Computed values

## ordered Zr0.5Ti0.5O2 (Pmc21), neutral Ti vacancy, 24-atom cell
hybrid DFT (HSE06) results
remark: doubtful
calculated largest spacing between adjacent energy levels near the Fermi level: 2.026 eV
experimental value: undoped Zr0.5Ti0.5O2 (alloy, Pbcn): band gap 3.65 eV (diffuse reflectance at room temperature)

## sodium tetraiodoaluminate (Pnma)
DFT (r2SCAN) results
calculated largest spacing between adjacent energy levels near the Fermi level: 4.122 eV
calculated E_gap (HOMO-LUMO): 4.122 eV

## ordered AlP0.5As0.5 (R3m), under +1.2% of biaxial strain in the (0001) plane ({111} on the underlying cubic axes)
DFT-PBEsol results
calculated largest spacing between adjacent energy levels near the Fermi level: 1.320 eV
calculated E_gap (HOMO-LUMO): 1.320 eV

## SnGeSiN4 (Pm), C substituting for N (site 8 of 8), 6.25% C
DFT-PBEsol results
calculated largest spacing between adjacent energy levels near the Fermi level: 0.726 eV
calculated E_gap (HOMO-LUMO): 0.726 eV

## Te6O11Br2 (Cmcm)
HSE06+D3(BJ)-ATM results
calculated largest spacing between adjacent energy levels near the Fermi level: 3.612 eV
calculated E_gap (HOMO-LUMO): 3.612 eV

## barium triselenide (P-421m)
optB88-vdW results
calculated largest spacing between adjacent energy levels near the Fermi level: 0.915 eV
calculated E_gap (HOMO-LUMO): 0.915 eV
experimental value: band gap 1.6 eV (powder, optical absorption edge)

## CdInGaSe4 (I-4), neutral H interstitial, 35-atom cell
DFT (r2SCAN) results
calculated largest spacing between adjacent energy levels near the Fermi level: 1.546 eV
calculated E_gap (HOMO-LUMO): 0.000 eV

## ordered Al0.5Ga0.5N (P3m1)
DFT-PBEsol results
calculated largest spacing between adjacent energy levels near the Fermi level: 2.729 eV
calculated E_gap (HOMO-LUMO): 2.729 eV